DFT results

compound	symmetry	case	theory	result	expt.
HgMgSe2	P3m1	-	HSE06@PBE	computed band-gap energy 1.11 eV	-
CsO3Cl	R3m	+1.5% biaxial strain in the (11-20) plane	PBE+D3(BJ)	V/N 21.0 A^3/atom	unstrained CsO3Cl (R3m): volume = 19.67 Å³/atom (298 K, diffraction)